First-principles data

RbBaF₃ [R3c]
functional: PBEsol
atomic volume: 23 Å³/atom

Sn₃Si₇ [I-4m2], +1.5% strain applied along the [110] axis
functional: r2SCAN
lattice parameter along the a axis: 4.081 Å
c-axis length: 29.03 Å
D_calc: 3.796 g/cm^3
average nearest-neighbor distance: 2.476 Å
minimum first-shell distance around Sn: 2.566 Å
maximum first-shell Sn–neighbour separation r_max: 2.742 Å

ScAlO3 [R3c]
functional: r2SCAN+D3(BJ)
total (electronic + ionic) dielectric constant: 15

In₆P₅As [P-4m2]
functional: HSE06
calculated direct band gap: 1.189 eV

Pd3In2 [P-3m1]
functional: HSE12
calculated energy band gap: 0.0 eV

Co₂Si [P-62m], same cell size and shape as Pd₂Si
functional: r2SCAN
total magnetic moment per atom: 1.0 μB/atom

GaAl₆P₄As₃ [R3m], -1% (11-20) biaxial strain
functional: PBEsol
lattice parameter along the a axis: 3.903 Å
c-axis length: 66.67 Å
D_calc: 3.259 g/cm^3
average nearest-neighbor distance: 2.373 Å
minimum first-shell distance around Al: 2.351 Å
maximum first-shell Al–neighbour separation r_max: 2.438 Å

Zn3Cd2HgTe6 [P3m1]
functional: PET-MAD-S 1.6 (machine-learned potential)
compression modulus: 42 GPa

1T-SiTe₂
functional: PBEsol
electrical resistivity at 300 K: 65 μΩ-cm

LaAuSe₂ [Pnnm], -1.5% (010) biaxial strain
functional: PET-OMat-S+D3(BJ) (machine-learned potential)
atomic volume: 27 Å³/atom

Be₆S₅O [P31m], +0.8% (0001) biaxial strain
functional: PBEsol+D3(BJ)
remark: without LO-TO splitting
top zone-centre optical mode: 693 1/cm

AlBN2 [R3m]
functional: r2SCAN
atomic volume: 8 Å³/atom

TiSi2-type TiGe₂, -0.5% strain applied along the [001] axis
functional: PET-OMAD-S (machine-learned potential)
atomic volume: 15 Å³/atom
observed: unstrained TiGe2 (Fddd): volume = 15.97 Å³/atom (diffraction)

AgBSe₂ [Cc], P = 8 GPa
functional: r2SCAN
atomic volume: 17 Å³/atom

CdTlCl [P4/nmm]
functional: r2SCAN
lattice parameter along the a axis: 4.351 Å
c-axis length: 9.409 Å
D_calc: 6.568 g/cm^3
average nearest-neighbor distance: 3.028 Å
average distance from Cd to its 4 nearest neighbors: 3.076 Å

Zr₃GeO₈ [Pmmm]
functional: PBEsol+U
atomic volume: 12 Å³/atom
observed: Zr3GeO8 (I-42m): volume = 10.91 Å³/atom (diffraction)